Calculations on magnesium oxide (MgO) (uniaxial [111] strain of -3%) with PET-MAD-S 1.6 (machine-learned potential) yield a mean atomic volume of 9.1 Å^3/atom. Measurements on unstrained MgO (Fm-3m) find a volume of 9.35 Å³/atom (300 K, diffraction).

Calculations on Sb2FeAlO6 in C2/m with MACE-MPA-0 (machine-learned potential) yield a mean atomic volume of 12.3 Å^3/atom.

With PET-OMAD-S (machine-learned potential), we obtain for Pb3CdTe4 in Imma (-0.8% biaxial strain in the (100) plane) a mean atomic volume of 31.4 Å^3/atom.

Calculations on tetragonal aluminum tantalate (AlTaO4) in P-4m2 (at 3 GPa) with PET-OMat-S (machine-learned potential) yield a mean atomic volume of 10.0 Å^3/atom. As measured, AlTaO4 (C2/m) at ambient pressure has a volume of 11.73 Å³/atom (diffraction).